Q: What does PBEsol give for the Co-Pt compound CoPt (P6_3/mmc, #194) (antiferromagnetic order between adjacent (10-10) planes)?
A: The volume is 13.1 Å³/atom.
As measured, CoPt (P4/mmm) has a volume of 13.34 Å³/atom (diffraction).

Q: What does PBEsol+D3(BJ) give for Si2GeO6 (C222)?
A: The volume is 14.4 Å³/atom.

Task: estimate the MACE-MPA-0 (machine-learned potential) result for orthorhombic platinum silicide (under uniaxial strain of -1% in the [010] direction).
Answer: volume 15.1 Å³/atom
In experiments on unstrained PtSi (Pnma), the volume is 14.95 Å³/atom (diffraction).

Task: estimate the PET-OMAD-S (machine-learned potential) result for Hf2NbN3 (hafnium niobium nitride) (P-3m1, #164) (under uniaxial strain of +1.5% in the [0001] direction).
Answer: volume 11.2 Å³/atom